r2SCAN+U gives CaMnO3 in R-3 a maximum magnetic moment on an individual atom of 2.64 Bohr magnetons, a volume magnetization μ0M of 0.00 T and a FM stabilisation energy against the most favourable competing order of -22 meV per magnetic atom. Experimentally, CaMnO3 (Pnma) has an ordered moment of 2.6 μB (for Mn).